Calculated properties

scheelite-type HfSiO4 (No. 88); HSE06@PBE; theoretical Eg^dir: 7.079 eV
Sn5S7Se3 (P3m1); BLYP; theoretical Eg^dir: 0.810 eV
beta-Zr2N2S, [1-100] axis strained uniaxially by +3%; HSE06@PBE; theoretical Eg^dir: 2.779 eV
ZrO2 (Pca21); PBE; theoretical Eg^dir: 3.997 eV; vs experiment: ZrO2 (monoclinic, P21/c): smallest direct gap = 5.3 eV (electron energy loss spectroscopy)
HfO2 (No. 164); LDA; theoretical Eg^dir: 4.887 eV; vs experiment: HfO2 (phase not stated): smallest direct gap = 5.9 eV
In3Al2As5 (R3m), +1% biaxial strain in the (0001) plane; optB88-vdW; theoretical Eg^dir: 0.150 eV
scheelite SrWO4 (No. 88), [001] axis strained uniaxially by +3.6%; optB88-vdW; theoretical Eg^dir: 4.461 eV
tetragonal perovskite PbTiO3, (001) plane strained biaxially by -1%; GW (G₀W₀@PBE); theoretical Eg^dir: 4.138 eV